| formula | space group | case | theory | remark | result | measured |
|---|---|---|---|---|---|---|
| Nb5W2 | I4/mmm, #139 | - | DFT-r2SCAN | - | unit-cell parameter a 3.242 angstrom; cell length c 23.03 angstrom; crystallographic density D_x 11.42 g cm⁻³; average nearest-neighbour interatomic distance 2.809 angstrom | - |
| Sc3Te4 | C2/m, #12 | - | DFT-r2SCAN | - | unit-cell parameter a 15.33 angstrom; lattice constant b 4.143 angstrom; cell length c 7.245 angstrom; crystallographic density D_x 5.264 g cm⁻³; average nearest-neighbour interatomic distance 2.919 angstrom; conventional-cell β 117.8 ° | - |
| RhCu2Al4 | Cmmm, #65 | - | DFT-r2SCAN | - | unit-cell parameter a 6.078 angstrom; lattice constant b 8.093 angstrom; cell length c 4.051 angstrom; crystallographic density D_x 5.631 g cm⁻³; average nearest-neighbour interatomic distance 2.527 angstrom; minimum first-shell coordination distance d_min of Cu 2.525 angstrom | - |
| Ca2NiN2 | C2/m, #12 | -1% [010] uniaxial strain | DFT-r2SCAN | - | unit-cell parameter a 10.75 angstrom; lattice constant b 4.866 angstrom; cell length c 6.843 angstrom; crystallographic density D_x 3.695 g cm⁻³; average nearest-neighbour interatomic distance 2.044 angstrom; minimum first-shell coordination distance d_min of Ni 1.819 angstrom | - |
| W2CoNiSi2 | R-3m | - | DFT-r2SCAN | - | unit-cell parameter a 3.982 angstrom; cell length c 19.06 angstrom; crystallographic density D_x 10.31 g cm⁻³; average nearest-neighbour interatomic distance 2.411 angstrom | - |
| Au4Si | I-42m | - | DFT-r2SCAN | - | unit-cell parameter a 5.707 angstrom; crystallographic density D_x 15.03 g cm⁻³; average nearest-neighbour interatomic distance 2.494 angstrom | - |
| SiS2 | I-42d, #122 | at p = 6 GPa | DFT-HSE06 | - | unit-cell parameter a 5.096 angstrom; cell length c 8.867 angstrom; crystallographic density D_x 2.660 g cm⁻³; average nearest-neighbour interatomic distance 2.111 angstrom | SiS2 (I-42d) at ambient pressure: a = 5.42, c = 8.718 Å (X-ray diffraction); SiS2 (orthorhombic, Ibam) at ambient pressure: density = 2.04 g/cm³ |
| Au3Bi | Pmmn, #59 | - | DFT-r2SCAN | doubtful: two programs disagree under PBEsol | unit-cell parameter a 4.534 angstrom | - |
| YPt2Sn | P63/mmc, #194 | -1.5% [1-100] uniaxial strain | DFT-r2SCAN | - | unit-cell parameter a 4.486 angstrom; cell length c 9.132 angstrom; crystallographic density D_x 12.34 g cm⁻³; average nearest-neighbour interatomic distance 2.777 angstrom; minimum first-shell coordination distance d_min of Y 2.968 angstrom; maximum distance from Y to its first-shell neighbors 3.098 angstrom | - |
| WIn2OF5 | I4mm, #107 | at p = 3 GPa | DFT-r2SCAN | - | unit-cell parameter a 5.790 angstrom; cell length c 8.730 angstrom; crystallographic density D_x 5.951 g cm⁻³; average nearest-neighbour interatomic distance 2.102 angstrom; minimum first-shell coordination distance d_min of O 1.739 angstrom; maximum distance from O to its first-shell neighbors 1.739 angstrom | - |
| PtPd2Tl | P4/mmm, #123 | -0.8% (001) biaxial strain | DFT-r2SCAN | - | unit-cell parameter a 4.079 angstrom; cell length c 3.999 angstrom; crystallographic density D_x 15.28 g cm⁻³; average nearest-neighbour interatomic distance 2.856 angstrom; minimum first-shell coordination distance d_min of Pd 2.856 angstrom; maximum distance from Pd to its first-shell neighbors 2.884 angstrom | - |
| In2TiCl6 | P-3m1, #164 | - | r2SCAN+rVV10 | - | unit-cell parameter a 6.816 angstrom; cell length c 5.643 angstrom; crystallographic density D_x 3.585 g cm⁻³; average nearest-neighbour interatomic distance 2.534 angstrom | - |
| Fe4Si3Ge3 | C222, #21 | +0.75% [001] uniaxial strain | DFT-r2SCAN | - | unit-cell parameter a 7.591 angstrom; lattice constant b 7.626 angstrom; cell length c 8.698 angstrom; crystallographic density D_x 6.932 g cm⁻³; average nearest-neighbour interatomic distance 2.258 angstrom; minimum first-shell coordination distance d_min of Fe 2.234 angstrom | - |
| Zn3Sb2 | C2/m, #12 | +1.2% (010) biaxial strain | DFT-r2SCAN | - | unit-cell parameter a 16.71 angstrom; lattice constant b 4.410 angstrom; cell length c 7.714 angstrom; crystallographic density D_x 5.658 g cm⁻³; average nearest-neighbour interatomic distance 2.581 angstrom; minimum first-shell coordination distance d_min of Sb 2.585 angstrom | unstrained Zn3Sb2 (phase not stated): density = 6.48 g/cm³ (single crystal, specific gravity) |
| Ag7Pb3 | C2/m, #12 | at p = 10 GPa | DFT-r2SCAN | - | unit-cell parameter a 15.31 angstrom; lattice constant b 4.164 angstrom; cell length c 6.016 angstrom; crystallographic density D_x 12.21 g cm⁻³; average nearest-neighbour interatomic distance 2.912 angstrom; minimum first-shell coordination distance d_min of Ag 2.904 angstrom | - |
| Be2Zn5S4Se3 | R3m, #160 | - | DFT-HSE06 | - | unit-cell parameter a 3.793 angstrom; cell length c 65.46 angstrom; crystallographic density D_x 4.338 g cm⁻³; average nearest-neighbour interatomic distance 2.287 angstrom | - |
| Ga2TeSe2 | P1 | - | DFT-HSE06 | - | unit-cell parameter a 6.909 angstrom; lattice constant b 6.942 angstrom; cell length c 6.945 angstrom; crystallographic density D_x 5.081 g cm⁻³; average nearest-neighbour interatomic distance 2.432 angstrom | - |
| Mg3Cu2Zn2P4 | P-3m1 | -1.6% uniaxial strain along [11-20] | DFT-r2SCAN | - | unit-cell parameter a 3.916 angstrom; cell length c 13.51 angstrom; crystallographic density D_x 4.257 g cm⁻³; average nearest-neighbour interatomic distance 2.438 angstrom; minimum first-shell coordination distance d_min of Zn 2.382 angstrom; maximum distance from Zn to its first-shell neighbors 2.849 angstrom | - |
| Tl4SnSe8 | R3m, #160 | -1.5% [0001] uniaxial strain | DFT-r2SCAN | - | unit-cell parameter a 8.193 angstrom; cell length c 19.60 angstrom; crystallographic density D_x 6.856 g cm⁻³; average nearest-neighbour interatomic distance 2.704 angstrom; minimum first-shell coordination distance d_min of Se 2.658 angstrom; maximum distance from Se to its first-shell neighbors 2.937 angstrom | - |
| C52H62Si2 | P-1 | at 1.5 GPa | r2SCAN+D3(BJ) | - | unit-cell parameter a 7.250 angstrom; lattice constant b 7.817 angstrom; crystallographic density D_x 1.289 g cm⁻³; average nearest-neighbour interatomic distance 1.148 angstrom; minimum first-shell coordination distance d_min of Si 1.815 angstrom; maximum distance from Si to its first-shell neighbors 1.888 angstrom | C52H62Si2 (P-1): a = 7.7, b = 8.246, c = 17.916 Å (single crystal, 123 K, single-crystal X-ray diffraction, on the paper's own axes) |
| palmierite-type Ba3Nb2O8 | - | - | DFT-r2SCAN | - | unit-cell parameter a 6.060 angstrom; cell length c 21.35 angstrom; crystallographic density D_x 5.325 g cm⁻³; average nearest-neighbour interatomic distance 2.030 angstrom; minimum first-shell coordination distance d_min of Ba 2.569 angstrom; maximum distance from Ba to its first-shell neighbors 2.782 angstrom | a = 6.048, c = 21.289 Å (diffraction) |
| Nb2Mo5 | C2/m | +3% biaxial strain in the (001) plane | DFT-r2SCAN | - | unit-cell parameter a 10.41 angstrom; lattice constant b 3.285 angstrom; cell length c 6.954 angstrom; crystallographic density D_x 9.375 g cm⁻³; average nearest-neighbour interatomic distance 2.737 angstrom; minimum first-shell coordination distance d_min of Mo 2.728 angstrom | - |
| Ag5SbS4 | C2/m, #12 | -1% [100] uniaxial strain | DFT-r2SCAN | - | unit-cell parameter a 15.89 angstrom; lattice constant b 3.931 angstrom; cell length c 6.608 angstrom; crystallographic density D_x 6.521 g cm⁻³; average nearest-neighbour interatomic distance 2.557 angstrom; minimum first-shell coordination distance d_min of S 2.462 angstrom | unstrained Ag5SbS4 (stephanite, Cmc21): density = 6.2 g/cm³ |
| C6H11NO5 | P1, #1 | at p = 2 GPa | HSE06+D3 | - | unit-cell parameter a 5.290 angstrom; lattice constant b 5.668 angstrom; cell length c 6.301 angstrom; crystallographic density D_x 1.727 g cm⁻³; average nearest-neighbour interatomic distance 1.077 angstrom; minimum first-shell coordination distance d_min of N 1.038 angstrom | - |
| C4H10NO5Re | Pca21, #29 | at p = 1.5 GPa | r2SCAN+D3(BJ) | - | unit-cell parameter a 12.08 angstrom; lattice constant b 5.481 angstrom; cell length c 10.81 angstrom; crystallographic density D_x 3.141 g cm⁻³; average nearest-neighbour interatomic distance 1.247 angstrom; minimum first-shell coordination distance d_min of H 1.028 angstrom | C4H10NO5Re (Pca21): a = 12.44, b = 5.748, c = 11.042 Å (100 K, diffraction, on the paper's own axes) |
| CaLa2Se3 | P-3m1, #164 | - | DFT-r2SCAN | - | unit-cell parameter a 4.273 angstrom; cell length c 10.54 angstrom; crystallographic density D_x 5.529 g cm⁻³; average nearest-neighbour interatomic distance 2.988 angstrom | - |
| NbCo5 | Cmmm, #65 | spin-paired calculation | DFT-PBEsol | - | unit-cell parameter a 3.535 angstrom; lattice constant b 10.58 angstrom; cell length c 3.531 angstrom; crystallographic density D_x 9.748 g cm⁻³; average nearest-neighbour interatomic distance 2.428 angstrom | - |
| ScPt2Ga7 | I4/mmm, #139 | - | DFT-r2SCAN | - | unit-cell parameter a 4.207 angstrom; cell length c 19.54 angstrom; crystallographic density D_x 8.866 g cm⁻³; average nearest-neighbour interatomic distance 2.604 angstrom; minimum first-shell coordination distance d_min of Pt 2.510 angstrom; maximum distance from Pt to its first-shell neighbors 2.611 angstrom | - |
| C3H3N3S3 | P-1, #2 | - | r2SCAN+D3(BJ) | - | unit-cell parameter a 6.903 angstrom; lattice constant b 8.803 angstrom; cell length c 11.32 angstrom; crystallographic density D_x 1.833 g cm⁻³; average nearest-neighbour interatomic distance 1.265 angstrom; minimum first-shell coordination distance d_min of H 1.022 angstrom | a = 6.969, b = 8.807, c = 11.356 Å (single crystal, 173 K, single-crystal X-ray diffraction, on the paper's own axes) |
| Sc3Ge4 | Cmcm, #63 | - | DFT-r2SCAN | - | unit-cell parameter a 3.839 angstrom; lattice constant b 10.14 angstrom; cell length c 13.66 angstrom; crystallographic density D_x 5.312 g cm⁻³; average nearest-neighbour interatomic distance 2.679 angstrom | - |
| Sr3V2O8 | C2 | +0.8% biaxial strain in the (001) plane | DFT-PBEsol | - | unit-cell parameter a 9.758 angstrom; lattice constant b 5.621 angstrom; cell length c 7.396 angstrom; crystallographic density D_x 4.489 g cm⁻³; average nearest-neighbour interatomic distance 1.882 angstrom; minimum first-shell coordination distance d_min of V 1.696 angstrom | - |
| antifluorite Rb2O | Fm-3m | at 1 GPa | DFT-HSE06 | - | unit-cell parameter a 6.696 angstrom; crystallographic density D_x 4.136 g cm⁻³; average nearest-neighbour interatomic distance 2.899 angstrom; minimum first-shell coordination distance d_min of Rb 2.899 angstrom; maximum distance from Rb to its first-shell neighbors 2.899 angstrom; volumetric strain -3.421 % | Rb2O (Fm-3m) at ambient pressure: density = 4 g/cm³; Rb2O (fluorite, Fm-3m) at ambient pressure: a = 6.74 Å (X-ray diffraction) |